According to WC, AlN [Fm-3m] (remark: doubtful: it includes the strain energy of another functional's geometry) has an energy relative to the wurtzite structure of 119.8 meV/atom.

According to MACE-MPA-0 (machine-learned potential), cubic Laves phase CaPd2 (at 4 GPa) has a volume of 18.6 Å³ per atom.

At the SevenNet-0 (machine-learned potential) level, As2TaOsO8 [I-4, #82] shows a lowest optical phonon at the zone centre (negative if imaginary) of -206.5 cm⁻¹.

According to PET-OMat-S (machine-learned potential), Fe3SnSi [R3m, #160] (+2% biaxial strain in the (0001) plane, other dimensions held) has an energy relative to the unstrained cell of 10.39 meV/atom and a mean in-plane stress, positive in tension of 5.438 GPa.

According to r2SCAN+D3(BJ), PbZnSSe [P4/mmm, #123] (at 6 GPa) has a density of states within about 0.2 eV of the Fermi level of 0.182 states/eV per atom and a mean Fermi velocity of 8.026 10⁵ m/s.

According to optB86b-vdW, TaSiCSn [P3m1] (remark: doubtful: it includes the strain energy of another functional's geometry) has a formation energy of 0.49 eV per atom.

At the DFT-PBEsol level, ordered Zr0.2Ti0.8N [Immm, #71] (at 1.5 GPa) shows a volume of 9.8 Å³ per atom.

According to DFT (LDA), rock-salt AgF [Fm-3m] (remark: doubtful) has a density of states within about 0.2 eV of the Fermi level of 0.257 states/eV per atom.

At the rVV10 level, 2H-tungsten(IV) sulfide [P63/mmc, #194] shows a hole mass (harmonic mean over directions) of 0.677 m_e, a shear modulus (Hill average) of 39.00 GPa, a Young's modulus (Hill average) of 96.17 GPa, an elastic constant C11 of 226.6 GPa and an elastic constant C12 of 53.18 GPa. In experiments on WS2 (P63/mmc), the Young's modulus is 302.4 GPa (monolayer). In experiments on WS2 (single layer, P63/mmc), the hole mass is 0.4 m_e (monolayer, film, 110 K, ARPES).

According to DFT-HSE06, a 2D form of Bi2ScSbSe2Te4 (+3% biaxial strain in its plane) has a theoretical smallest direct gap of 1.544 eV.

At the DFT-PBEsol level, CrWB2 [Amm2, #38] shows a volume of 9.3 Å³ per atom.

According to DFT-PBEsol, Nb2CN [R-3m, #166] (+0.75% biaxial strain in the (10-10) plane) has a strain normal to the (10-10) plane of -0.516 %.

At the DFT-PBE level, TaP [P-6m2] (on the lattice of MoP) shows a density of states within about 0.2 eV of the Fermi level of 0.153 states/eV per atom and a mean Fermi velocity of 4.524 10⁵ m/s.

At the DFT (LDA) level, ScPb2NbO6 [Pmm2] (+1.5% uniaxial strain along [010]) shows a theoretical band gap of 2.27 eV. Experimentally, unstrained ScPb2NbO6 (alloy, Pm-3m) has a band gap of 3.2 eV (optical absorption edge).

According to MACE-MPA-0 (machine-learned potential), ordered Sn0.5Si0.5C [P-4m2, #115] (+0.8% biaxial strain in the (001) plane) has an energy relative to the unstrained cell of 1.162 meV/atom and a mean in-plane stress, positive in tension of 1.721 GPa.

According to HSE06@PBE, InAlO3 [P63/mmc, #194] (+0.5% biaxial strain in the (0001) plane) has a theoretical band gap of 3.94 eV.

At the DFT-PBE level, InGaAl2O6 [Cm, #8] (+1% biaxial strain in the (001) plane) (remark: doubtful) shows a hole mass (harmonic mean over directions) of 5.329 m_e.

According to DFT-r2SCAN, CaO2 [I4/mmm] (on the lattice of SrO2) (remark: doubtful) has a hole mass (harmonic mean over directions) of 2.042 m_e.

At the DFT-PBE level, Ni4GeSi3 [Pm] (-1.6% biaxial strain in the (001) plane) shows a volume of 12.4 Å³ per atom.

According to DFT-PBE, ordered Hf0.5Zr0.5N [C2/m, #12] (+1% uniaxial strain along [100]) has a longest distance from N to its first shell of neighbours of 2.327 Å and a mean transverse strain of -0.286 %.

According to PET-OMat-S (machine-learned potential), BaPb2S3 [P-3m1, #164] has an elastic constant C44 of 37.28 GPa.

According to PET-OMAD-S+D3(BJ) (machine-learned potential), alpha-quartz silicon(IV) oxide (+1% biaxial strain in the (0001) plane) has a volume of 12.6 Å³ per atom. As measured, unstrained SiO2 (P3221) has a volume of 12.56 Å³/atom (298 K, diffraction).

According to PET-OMAD-S (machine-learned potential), ordered Hf0.4Zr0.6S2 [I4/mmm, #139] has a volume of 19.5 Å³ per atom.

According to DFT (LDA), RbAgCuBr4 [I-4m2, #119] has a density of states within about 0.2 eV of the Fermi level of 0.190 states/eV per atom.